Calculated properties

Task: estimate the PBE result for ClOY (P4/nmm).
Answer: atomic volume 17 A^3/atom
In experiments on it, the volume is 16.75 Å³/atom (diffraction).

Q: What does PBE give for ordered Zr₀.₅Ti₀.₅Ge (Amm2)?
A: The atomic volume is 18 A^3/atom.

Task: estimate the PBE+D3(BJ) result for In2SbBi (P4mm).
Answer: atomic volume 28 A^3/atom

Task: estimate the LAK result for InAl3As3Sb (Ima2).
Answer: atomic volume 27 A^3/atom

Task: estimate the PBEsol result for K2LiVS4 (Fddd).
Answer: atomic volume 25 A^3/atom

Task: estimate the PBE result for Te (C2/m) (remark: doubtful: it relaxed to a cell whose proportions differ from the given one's by over 8%).
Answer: atomic volume 33 A^3/atom
Experimentally, Te (P3121) has a volume of 33.99 Å³/atom (diffraction).

Task: estimate the PBE result for ordered Cd₀.₅Zn₀.₅Bi₂ (F222).
Answer: atomic volume 34 A^3/atom

Task: estimate the PET-OMat-S (machine-learned potential) result for Co₃Ni₄Ge₄ (cobalt nickel germanide) (P3m1) (+1% (112̄0) biaxial strain).
Answer: atomic volume 12 A^3/atom